DFT results

Task: estimate the r²SCAN+SOC result for the (110) surface of LaCuIn2 [Cmcm] (8.3 Å film).
Answer: density of states within about 0.2 eV of the Fermi level 0.738 states/eV per atom

Q: What does r²SCAN give for the (001) facet of orthorhombic SnTi2 [Cmcm] (t_film = 4.4 Å)?
A: The mean distance to the nearest neighbour is 2.627 Å, the distance between the film's outermost nuclei is 2.690 Å and the shortest distance between two atoms is 2.315 Å.

Task: estimate the GGA-PBEsol result for SiSn [Cm].
Answer: density of states within about 0.4 eV of the Fermi level 0.111 states/eV per atom

Q: What does HSE give for the (010) facet of orthorhombic Ga5P3Sb2 [Imm2] (t_film = 10.1 Å)?
A: The ionization potential is 5.05 eV.

Task: estimate the r²SCAN+rVV10 result for an Au atom occupying a Ta lattice site in L12 Co3Ta (1-in-8 replacement).
Answer: substitution energy 1.82 eV

Task: estimate the HSE result for the (110) facet of tetragonal Au4HfMg3 [P4/mmm] (t_film = 4.6 Å) (remark: doubtful: it includes the strain energy of another functional's geometry).
Answer: surface energy 1.05 J/m²

Task: estimate the r²SCAN result for a Ni atom occupying a Pt lattice site (8-fold site) in trigonal Zn7AuPt2 [P3m1] (1-in-6 replacement).
Answer: density of states within about 0.4 eV of the Fermi level 0.308 states/eV per atom

Task: estimate the r²SCAN+D3(BJ) result for rhombohedral Ga2RaBr6 [R3].
Answer: energy of formation -1.57 eV per atom

Q: What does MS-B86bl give for the (110) facet of tetragonal AlPt2Ti [P4/mmm] (t_film = 6.0 Å) (remark: doubtful)?
A: The density of states within about 0.2 eV of the Fermi level is 0.785 states/eV per atom.

Q: What does r²SCAN give for the (100) facet of orthorhombic NiFeTi4 [Cmmm] (t_film = 8.4 Å)?
A: The density of states within about 0.2 eV of the Fermi level is 0.928 states/eV per atom.

Measurements on V2Zn3O8 (Cmce) find a = 6.114, b = 11.53, c = 8.301 Å (powder X-ray diffraction, on the paper's own axes).
Task: estimate the HSE result for alpha-V2Zn3O8.
Answer: lattice constant a 6.102 Å, lattice constant b 11.55 Å and lattice constant c 8.255 Å

Q: What does HSE give for a neutral interstitial H atom in rhombohedral MoNbTi6C4 [R3m] (24-atom cell, chemical potentials of the pure elements) (remark: doubtful: it includes the strain energy of another functional's geometry)?
A: The defect formation energy is -0.78 eV.